Formula, Symmetry, System, Functional, Cell volume per atom [Å3/atom], expt.
Pd2AuAgSn4, P-3m1, +1% uniaxial strain along [0001], HSE12, 21, -
FeRhNi4, Amm2, -, PET-OMat-S (machine-learned potential), 12, -
CdSnSeTe, "Pmmm, #47", under an applied pressure of 2 GPa, r2SCAN, 27, -
InGa3PAs3, Pmm2, -, vdW-DF-C09, 24, -
BiSeBr, "P63mc, #186", -, r2SCAN+D4, 32, -
AgPd5P, "P4/mmm, #123", -, PBEsol, 15, -
Ti2Co5NiAl4, I4/mmm, +1% uniaxial strain along [001], r2SCAN, 12, -
SnNb, "P213, #198", -, r2SCAN, 20, -
Co3FeGe, "Cmcm, #63", under an applied pressure of 6 GPa, r2SCAN, 11, -
Y3LuS4Te2, P-1, P-1 order with 43% unlike pairs, PBEsol, 29, -
C7H4BrNS, "P21, #4", -, HSE06+D3, 13, -
C7H3F2As, P21/m, -, rVV10, 13, -
ordered ZnSn0.5Ge0.5N2, "Pmn21, #31", +1.5% equibiaxial strain in (010), HSE06, 13, -
ULi4Cs2O6, "P-3m1, #164", -, PBEsol+U+D3(BJ), 14, -
MnBaCO3F2, "P63/m, #176", spin polarization neglected, PBEsol, 12, MnBaCO3F2 (P63/m): volume 12.95 Å³/atom (diffraction)
Hf3Si3N8, R3, -, MS2, 11, -